{"compound": "Sr2Ca4La", "space_group": "P3m1, #156", "system": "(11-20) facet, 9.7 Å film", "method": "r2SCAN+SOC", "density of states within about 0.2 eV of the Fermi level [states/eV per atom]": 1.413}
{"compound": "CaCu2O3", "space_group": "Pmmn, #59", "method": "HISS", "density of states within about 0.4 eV of the Fermi level [states/eV per atom]": 0.175}
{"compound": "In5P2Sb3", "space_group": "Cm", "system": "neutral P vacancy (site 1 of 2), 40-atom cell", "method": "r²SCAN", "remark": "doubtful", "net spin moment of the cell [μB]": 0.307, "largest spin moment on one atom [μB]": 0.023}
{"compound": "Cd2HfSnO6", "space_group": "P21/c, #14", "method": "GGA-PBEsol", "formation energy [eV per atom]": -2.07}
{"compound": "Zr3FeCu", "space_group": "C2/m, #12", "system": "(100) facet, 7.8 Å film", "method": "HSE", "remark": "doubtful: it includes the strain energy of another functional's geometry", "surface energy [J/m²]": 1.78}
{"compound": "KBiS2", "space_group": "P-3m1, #164", "system": "(11-20) facet, 8.1 Å film", "method": "HLE17", "calculated smallest direct gap [eV]": 2.518, "measured": "bulk KBiS2 (alloy, Fm-3m): band gap 1.23 eV (diffuse reflectance)"}
{"compound": "Ba2WO3F4", "space_group": "Cc, #9", "system": "H substitutional on F (site 3 of 4), 1 in 16", "method": "GGA-PBEsol", "substitution energy [eV]": 5.04}
{"compound": "τ-MnAl", "space_group": "P4/mmm, #123", "system": "Ta substitutional on Mn, 1 in 16", "method": "MACE-MPA-0 (machine-learned potential)", "remark": "doubtful: it relaxed to a cell whose proportions differ from the given one's by over 8%", "substitution energy [eV]": 0.81}
{"compound": "HfMo2N3", "space_group": "P6322, #182", "system": "(10-10) facet, 4.3 Å film", "method": "r2SCAN+SOC", "remark": "doubtful: it includes the strain energy of another functional's geometry", "surface energy [J/m²]": 2.63}
{"compound": "CsCaSbBr6", "space_group": "P312, #149", "system": "(11-20) facet, 14.7 Å film", "method": "HSE", "calculated band gap [eV]": 3.81}
{"compound": "GaAl5As2Sb4", "space_group": "P3m1, #156", "system": "neutral Ga monovacancy, 48-atom cell", "method": "Hartree-Fock", "remark": "doubtful", "net spin moment of the cell [μB]": 0.500, "largest spin moment on one atom [μB]": 0.173}
{"compound": "In2AlAs3", "space_group": "C2221", "method": "r²SCAN", "hole mass (harmonic mean over directions) [m_e]": 0.144}
{"compound": "ordered PbS0.5Se0.25Te0.25", "space_group": "R-3m, #166", "system": "Ga substitutional on Pb (next to 3 S and 3 Se), 1 in 16", "method": "OFR2", "remark": "doubtful: it includes the strain energy of another functional's geometry", "substitution energy [eV]": 1.21}
{"compound": "LaAg2O4", "space_group": "I41/a, #88", "system": "neutral interstitial O, 28-atom cell, from the pure elements", "method": "r²SCAN", "formation energy [eV]": 3.57}
{"compound": "ZrCoNiSn", "space_group": "F-43m, #216", "method": "GGA-PBEsol", "bulk modulus [GPa]": 172}
{"compound": "ordered Cd0.25Hg0.25Zn0.5Te", "space_group": "Pm, #6", "method": "GGA-PBEsol", "bulk modulus [GPa]": 45}